| Compound | Space group | System | Functional | Remark | Result | experiment |
|---|---|---|---|---|---|---|
| Hf3SrBa2O9 | P4/mmm, tetragonal | - | PBE | - | G_VRH 97.35 GPa; E_Hill 241.8 GPa; single-crystal elastic constant C11 314.7 GPa; single-crystal elastic constant C12 77.82 GPa; single-crystal elastic constant C13 76.48 GPa | - |
| Ta2O5 | Pmmn, orthorhombic | uniaxially strained by +2.25% along [010] | PBEsol | - | volume 14.0 Å³/atom | unstrained Ta2O5 (Pmmm): volume = 12.73 Å³/atom (diffraction) |
| CuAu-ordered In0.5Ga0.5P | - | - | PBE | - | a-axis length 4.042 Å; unit-cell parameter c 5.763 Å; ρ 4.347 g/cc; average nearest-neighbour interatomic distance 2.449 Å; shortest P–neighbor distance in the first coordination shell 2.415 Å; longest center-to-vertex distance in the P coordination polyhedron 2.553 Å | - |
| Ru4CSi3 | R3, rhombohedral | - | r²SCAN | - | ρ 8.274 g/cc; average nearest-neighbour interatomic distance 2.199 Å; a-axis length 6.744 Å; unit-cell parameter c 7.652 Å; mean distance d_avg of the 13 nearest atoms from the C site 2.692 Å | - |
| InZn2CuSe4 | I-42m, tetragonal | - | PBE | - | a-axis length 5.797 Å; unit-cell parameter c 11.62 Å; ρ 5.316 g/cc; average nearest-neighbour interatomic distance 2.474 Å | - |
| VTa2C3 | Immm, orthorhombic | - | r²SCAN | doubtful: it includes the strain energy of another functional's geometry | formation enthalpy -0.64 eV atom⁻¹ | - |
| AlW | P-6m2, hexagonal | - | PET-OMat-S (machine-learned potential) | - | formation enthalpy 0.00 eV atom⁻¹ | - |
| ZnCaNa2F6 | P4/mmm, tetragonal | - | PET-MAD-S 1.6 (machine-learned potential) | - | volume 14.8 Å³/atom | - |
| ordered MnSe0.5Te0.5 | P2/m, monoclinic | - | r²SCAN | - | theoretical E_gap 0.77 eV | MnSe0.5Te0.5 (alloy, P63mc): band gap = 2.7 eV (film, UV-visible optical transmission) |
| ordered Sc0.5In0.5N | R-3m, rhombohedral | under biaxial strain of +2% in the (0001) plane | HSE06 | - | theoretical minimum vertical band gap 2.569 eV | - |
| ordered W0.5Mo0.5SSe | Pm, monoclinic | under biaxial strain of -1.5% in the (001) plane | rev-vdW-DF2 | - | hole eff. mass (directional harmonic avg.) 0.938 m_0; strain energy 7.060 meV/atom; half-trace of the in-plane stress tensor (compression negative) -3.889 GPa | - |
| GeO2 | P-3m1 | - | PBE+D3(BJ) | - | ρ 5.139 g/cc; average nearest-neighbour interatomic distance 1.935 Å; a-axis length 2.894 Å; unit-cell parameter c 4.662 Å; minimum nearest-neighbour distance for Ge 1.935 Å | GeO2 (α): density = 6.239 g/cm³ |
| InTe | I4/mcm, tetragonal | - | r²SCAN | - | lowest q = 0 optical phonon frequency ν_opt (minus sign if imaginary) -31.53 1/cm | - |
| ordered In0.5Ga0.5S0.5Se0.5 | P3m1, trigonal | under biaxial strain of -3% in the (0001) plane | PBE+D3(BJ) | - | electron effective mass m* 0.15 m_0 | - |
| ordered GaTe0.25Se0.25S0.5 | P3m1, trigonal | - | PBE+D3(BJ) | - | formation enthalpy -0.53 eV atom⁻¹ | - |
| ordered Mg0.5Cd0.5Cl2 | - | 2D sheet, under an in-plane biaxial strain of +0.75% | PBEsol | - | average nearest-neighbour interatomic distance 2.541 Å; thickness excluding van der Waals radii 2.899 Å; shortest Cl–neighbor distance in the first coordination shell 2.490 Å; longest center-to-vertex distance in the Cl coordination polyhedron 2.652 Å | - |